Calculations on PtAu (P-6m2) (+2.25% biaxial strain in the (0001) plane, other dimensions held) with EAM (force field) (remark: without LO-TO splitting) yield a highest-frequency Γ mode without LO–TO splitting of 119 cm⁻¹.
With DFT (PBEsol), we obtain for Ag3YC (Pm-3m, No. 221) (remark: without LO-TO splitting) a highest-frequency Γ mode without LO–TO splitting of 432 cm⁻¹.
Calculations on Pt2Co3Si10 (C2/m, No. 12) with MACE-MPA-0 (machine-learned potential) (remark: without LO-TO splitting) yield a highest-frequency Γ mode without LO–TO splitting of 374 cm⁻¹.
Calculations on AlRu2Mo (Fm-3m, No. 225) with DFT (PBE) (remark: without LO-TO splitting) yield a highest-frequency Γ mode without LO–TO splitting of 305 cm⁻¹.
With PET-OMAD-S (machine-learned potential), we obtain for CdAg2Au (Fm-3m, No. 225) (remark: without LO-TO splitting) a highest-frequency Γ mode without LO–TO splitting of 150 cm⁻¹.
With r2SCAN meta-GGA, we obtain for TlSbS2 (R-3m, No. 166) (remark: without LO-TO splitting) a highest-frequency Γ mode without LO–TO splitting of 244 cm⁻¹.
With PET-OMAD-S (machine-learned potential), we obtain for PbSc2Te4 (Pnma, No. 62) (remark: without LO-TO splitting) a highest-frequency Γ mode without LO–TO splitting of 243 cm⁻¹.
Calculations on Al2Ru (I4/mmm, No. 139) (at 10 GPa) with PET-OMat-S (machine-learned potential) (remark: without LO-TO splitting) yield a highest-frequency Γ mode without LO–TO splitting of 465 cm⁻¹.
With DFT (PBE), we obtain for NbYN2S (P-6m2, No. 187) (remark: without LO-TO splitting) a highest-frequency Γ mode without LO–TO splitting of 791 cm⁻¹.
Calculations on TiAl2CaO6 (R32, No. 155) with MACE-MPA-0 (machine-learned potential) (remark: without LO-TO splitting) yield a highest-frequency Γ mode without LO–TO splitting of 786 cm⁻¹.
With GFN1-xTB (tight binding), we obtain for Sn3Ge4Si3 (Cm, No. 8) (remark: without LO-TO splitting) a highest-frequency Γ mode without LO–TO splitting of 361 cm⁻¹.
With SevenNet-0+D3(BJ) (machine-learned potential), we obtain for Hf2PbCaO6 (P4/mmm, No. 123) (remark: without LO-TO splitting) a highest-frequency Γ mode without LO–TO splitting of 843 cm⁻¹.
With SevenNet-0 (machine-learned potential), we obtain for Cr2CuK3O8 (P-3m1, No. 164) (remark: without LO-TO splitting) a highest-frequency Γ mode without LO–TO splitting of 960 cm⁻¹.
Calculations on Mg3SiTe (Pmmm, No. 47) with DFT-LDA (remark: without LO-TO splitting) yield a highest-frequency Γ mode without LO–TO splitting of 511 cm⁻¹.
With MACE-MPA-0 (machine-learned potential), we obtain for NbO (Pm-3m, No. 221) (biaxially strained by -1% in the (001) plane) (remark: without LO-TO splitting) a highest-frequency Γ mode without LO–TO splitting of 474 cm⁻¹.
With optB88-vdW, we obtain for BAl3P2As2 (P3m1, No. 156) (remark: without LO-TO splitting) a highest-frequency Γ mode without LO–TO splitting of 657 cm⁻¹.
With SevenNet-l3i5 (machine-learned potential), we obtain for PdIr3Ge2Si2 (Pm) (remark: without LO-TO splitting) a highest-frequency Γ mode without LO–TO splitting of 376 cm⁻¹.
With MACE-MPA-0 (machine-learned potential), we obtain for Y2HfTiO7 (Cm) (remark: without LO-TO splitting) a highest-frequency Γ mode without LO–TO splitting of 826 cm⁻¹.
Calculations on AlGa2ScO6 (R3, No. 146) with DFT (PBE) (remark: without LO-TO splitting) yield a highest-frequency Γ mode without LO–TO splitting of 657 cm⁻¹.
With PET-OMAD-S (machine-learned potential), we obtain for Ga3PAs2 (Imm2, No. 44) (remark: without LO-TO splitting) a highest-frequency Γ mode without LO–TO splitting of 351 cm⁻¹.
Calculations on NiW (R-3m, No. 166) with SevenNet-l3i5 (machine-learned potential) (remark: without LO-TO splitting) yield a highest-frequency Γ mode without LO–TO splitting of 252 cm⁻¹.
With PET-MAD-S 1.6 (machine-learned potential), we obtain for Sn2Pb3S2Se3 (R-3m, No. 166) (remark: without LO-TO splitting) a highest-frequency Γ mode without LO–TO splitting of 222 cm⁻¹.
With PET-OMAD-S (machine-learned potential), we obtain for Sn3Hf3N8 (R-3m, No. 166) (remark: without LO-TO splitting) a highest-frequency Γ mode without LO–TO splitting of 731 cm⁻¹.
With PET-OMat-S (machine-learned potential), we obtain for WMg2GeO6 (R3, No. 146) (remark: without LO-TO splitting) a highest-frequency Γ mode without LO–TO splitting of 747 cm⁻¹.
With PBE+D3(BJ), we obtain for HfZrSe4 (P-3m1) (+2.4% shear strain between [1-100] and [11-20]) (remark: without LO-TO splitting) a highest-frequency Γ mode without LO–TO splitting of 259 cm⁻¹.
With r2SCAN meta-GGA, we obtain for ScTlS2 (P63/mmc) (+2% biaxial strain in the (10-10) plane, other dimensions held) (remark: without LO-TO splitting) a highest-frequency Γ mode without LO–TO splitting of 358 cm⁻¹.
Calculations on Hf2Lu2O7 pyrochlore with SevenNet-0 (machine-learned potential) (remark: without LO-TO splitting) yield a highest-frequency Γ mode without LO–TO splitting of 802 cm⁻¹.
Calculations on GaInAsSb (Pmm2, No. 25) with MACE-MPA-0 (machine-learned potential) (remark: without LO-TO splitting) yield a highest-frequency Γ mode without LO–TO splitting of 212 cm⁻¹.
Calculations on ZB GaAs (uniaxial [110] strain of +4.5%) with r2SCAN+rVV10 (remark: without LO-TO splitting) yield a highest-frequency Γ mode without LO–TO splitting of 271 cm⁻¹. Measurements on unstrained GaAs (F-43m) find a highest zone-centre phonon of 268.2 cm⁻¹ (far-infrared ellipsometry).
Calculations on PtGe2Te3 (Immm) with PET-OMat-S (machine-learned potential) (remark: without LO-TO splitting) yield a highest-frequency Γ mode without LO–TO splitting of 135 cm⁻¹.
Calculations on RuZrHf2N4 (Pmmm, No. 47) with PET-OMat-S (machine-learned potential) (remark: without LO-TO splitting) yield a highest-frequency Γ mode without LO–TO splitting of 600 cm⁻¹.
Calculations on In2Zn3 (R-3m, No. 166) with PET-OMat-S (machine-learned potential) (remark: without LO-TO splitting) yield a highest-frequency Γ mode without LO–TO splitting of 188 cm⁻¹.